{"compound": "trigonal C5HfSi4", "space_group": "P3m1, #156", "method": "GFN1-xTB (tight binding)", "remark": "without LO-TO splitting", "highest zone-center phonon [cm-1]": 855}
{"compound": "rock salt magnesia", "system": "(001) in-plane biaxial strain of -2.4%", "method": "PBE", "remark": "without LO-TO splitting", "highest zone-center phonon [cm-1]": 448, "experiment": "unstrained MgO (rocksalt, Fm-3m): highest zone-centre phonon 396 cm⁻¹ (single crystal, 300 K, infrared spectroscopic ellipsometry)"}
{"compound": "beta-magnesium dichloride", "system": "(0001) in-plane biaxial strain of +1.5%", "method": "PET-OMat-S+D3(BJ) (machine-learned potential)", "remark": "without LO-TO splitting", "highest zone-center phonon [cm-1]": 334}
{"compound": "monoclinic MgO5Zn4", "space_group": "C2/m, #12", "system": "(001) in-plane biaxial strain of -1.5%", "method": "r2SCAN", "remark": "without LO-TO splitting", "highest zone-center phonon [cm-1]": 535}
{"compound": "hexagonal CHf2Mo2N3", "space_group": "P-6m2, #187", "method": "PET-MAD-S 1.6 (machine-learned potential)", "remark": "without LO-TO splitting", "highest zone-center phonon [cm-1]": 571}
{"compound": "trigonal NbSeTe", "space_group": "P-3m1, #164", "method": "PBE+D3(BJ)", "remark": "without LO-TO splitting", "highest zone-center phonon [cm-1]": 266}
{"compound": "rhombohedral aluminium sulphide", "space_group": "R3, #146", "method": "PBEsol", "remark": "without LO-TO splitting", "highest zone-center phonon [cm-1]": 547}
{"compound": "trigonal lanthanum yttriate", "space_group": "P-3m1, #164", "method": "r2SCAN", "remark": "without LO-TO splitting", "highest zone-center phonon [cm-1]": 543}
{"compound": "SnAl2HfO6", "space_group": "P4/mmm", "method": "MACE-MPA-0+D3(BJ) (machine-learned potential)", "remark": "without LO-TO splitting", "highest zone-center phonon [cm-1]": 875}
{"compound": "rhombohedral CuO5Zn4", "space_group": "R3m, #160", "method": "MACE-MPA-0 (machine-learned potential)", "remark": "without LO-TO splitting", "highest zone-center phonon [cm-1]": 512}
{"compound": "cubic zirconium mononitride", "method": "PET-OMat-S (machine-learned potential)", "remark": "without LO-TO splitting", "highest zone-center phonon [cm-1]": 462}
{"compound": "cubic dicopper oxide", "space_group": "Pn-3m, #224", "system": "(111) in-plane biaxial strain of -1.2%", "method": "rigid-ion Morse (force field)", "remark": "without LO-TO splitting", "highest zone-center phonon [cm-1]": 724, "experiment": "unstrained Cu2O (cuprite, Pn-3m): highest zone-centre phonon 605 cm⁻¹ (single crystal, infrared reflectance with Kramers-Kronig transformation)"}
{"compound": "tetragonal Co2RhW", "space_group": "P4/mmm, #123", "method": "PBE", "remark": "without LO-TO splitting", "highest zone-center phonon [cm-1]": 241}
{"compound": "rhombohedral BiGa2LaO6", "space_group": "R3, #146", "method": "SevenNet-0+D3(BJ) (machine-learned potential)", "remark": "without LO-TO splitting", "highest zone-center phonon [cm-1]": 660}
{"compound": "AsGeSe", "system": "isolated sheet", "method": "PBE", "remark": "without LO-TO splitting", "highest zone-center phonon [cm-1]": 314}
{"compound": "wurtzite gallium(III) nitride", "method": "PBE", "remark": "without LO-TO splitting", "highest zone-center phonon [cm-1]": 653, "experiment": "highest zone-centre phonon 692 cm⁻¹ (300 K, inelastic x-ray scattering)"}
{"compound": "Fe3AlSi", "space_group": "Pm-3m", "method": "PBEsol", "remark": "without LO-TO splitting", "highest zone-center phonon [cm-1]": 643}
{"compound": "orthorhombic tantalum(V) oxide", "space_group": "Cmmm, #65", "system": "(100) in-plane biaxial strain of -1%", "method": "PBE", "remark": "without LO-TO splitting", "highest zone-center phonon [cm-1]": 850}
{"compound": "TiO2", "space_group": "P42/nmc", "system": "on the lattice of HfO2", "method": "PET-MAD-S 1.6+D3(BJ) (machine-learned potential)", "remark": "without LO-TO splitting", "highest zone-center phonon [cm-1]": 587, "experiment": "unstrained TiO2 (rutile, P42/mnm): highest zone-centre phonon 826 cm⁻¹ (B2g, highest Raman-active mode)"}
{"compound": "Janus SnSSe", "space_group": "P3m1", "method": "PBE+D3(BJ)", "remark": "without LO-TO splitting", "highest zone-center phonon [cm-1]": 306}
{"compound": "PdBi", "space_group": "P63/mmc", "method": "CHGNet 0.3.0 (machine-learned potential)", "remark": "without LO-TO splitting", "highest zone-center phonon [cm-1]": 121}
{"compound": "HfSi2C3", "space_group": "Imm2", "method": "PET-OMAD-S (machine-learned potential)", "remark": "without LO-TO splitting", "highest zone-center phonon [cm-1]": 869}
{"compound": "tetragonal Al4Ba", "space_group": "I4/mmm, #139", "method": "PET-OMat-S (machine-learned potential)", "remark": "without LO-TO splitting", "highest zone-center phonon [cm-1]": 312}
{"compound": "tetragonal CHf2N", "space_group": "P4/mmm, #123", "system": "(001) in-plane biaxial strain of -1.6%", "method": "PET-MAD-S 1.6 (machine-learned potential)", "remark": "without LO-TO splitting", "highest zone-center phonon [cm-1]": 552}